{"compound": "Ta3Nb8", "space_group": "C2/m", "method": "DFT (PBEsol)", "volume [A^3/atom]": 17.5}
{"compound": "PbCrO4", "space_group": "I41/a", "method": "PET-MAD-S 1.6 (machine-learned potential)", "volume [A^3/atom]": 14.0, "expt.": "PbCrO4 (P21/c): volume = 14.62 Å³/atom (diffraction)"}